DFT results

At the DFT (r2SCAN) level, CdF₆Np (Fm3̄m) shows a calculated bandgap energy of 2.1 eV.

At the DFT (r2SCAN) level, Cs₃O₃Y (C2/m) shows a calculated bandgap energy of 2.8 eV.

According to DFT (r2SCAN), GaLiNi₂ (Fm3̄m) has a calculated bandgap energy of 0.0 eV.

At the DFT-PBE level, B₂H₇Li (C2) shows a calculated bandgap energy of 6.1 eV.

At the DFT (r2SCAN) level, AsSi (P2/m) shows a calculated bandgap energy of 1.6 eV. Experiment gives AsSi (C2/m) a band gap of 1.45 eV (powder, diffuse reflectance).

According to hybrid DFT (HSE06), LuBi(PO4)2 (I-4m2) has a calculated bandgap energy of 6.3 eV.

According to hybrid DFT (HSE06), MgZn2N2 (P-3m1) has a calculated bandgap energy of 1.5 eV.

At the r2SCANh level, HgK₂O₄Si (I4̄) shows a calculated bandgap energy of 3.1 eV.

At the DFT (r2SCAN) level, BCoTa (Pnma) shows a calculated bandgap energy of 0.0 eV.

According to r2SCAN+U, LiO₄VY (P4/nmm) has a calculated bandgap energy of 0.8 eV.

At the hybrid DFT (HSE06) level, BrCuSeTe (P2₁/c) shows a calculated bandgap energy of 1.2 eV.

According to hybrid DFT (HSE06), Zn3SeO6 (R3) has a calculated bandgap energy of 2.8 eV.

According to DFT (r2SCAN), CuO (I4₁/acd) has a calculated bandgap energy of 0.8 eV.

At the hybrid DFT (HSE06) level, fergusonite NbO₄Y shows a calculated bandgap energy of 5.2 eV. Measurements on it find a band gap of 4.1 eV.

At the DFT (r2SCAN) level, Br₂Fr₂ORb₂ (I4/mmm) shows a calculated bandgap energy of 1.1 eV.

According to DFT (r2SCAN), LaNiSi (I41md) has a calculated bandgap energy of 0.0 eV. Experiment gives it a band gap of 0 eV (a metal, no gap).

According to hybrid DFT (HSE06), Cu₂Na₃P₃Si (Pmmn) has a calculated bandgap energy of 0.0 eV.

According to DD-r2SCANH, BeC₄K₂ (I4̄2d) has a calculated bandgap energy of 6.3 eV.

At the hybrid DFT (HSE06) level, wurtsalt ZnZrN2 (P3m1) shows a calculated bandgap energy of 3.2 eV.

According to DD-r2SCANH with spin-orbit coupling, Ca₃O₆Te (P2₁/c) has a calculated bandgap energy of 7.0 eV.

At the r2SCAN+rVV10 level, CsRhF4 (P4/mbm) shows a calculated bandgap energy of 0.9 eV.

According to r2SCAN+rVV10, In₂SnTe₄ (C2/c) has a calculated bandgap energy of 1.1 eV.

At the hybrid DFT (HSE06) level, AuNa₃Te₂ (R3̄c) shows a calculated bandgap energy of 2.7 eV.

According to hybrid DFT (HSE06), AsNaSe₂ (C2/c) has a calculated bandgap energy of 1.7 eV. When AsNaSe2 (gamma, monoclinic Pc) is measured, the band gap is 1.87 eV (powder, 300 K, diffuse reflectance).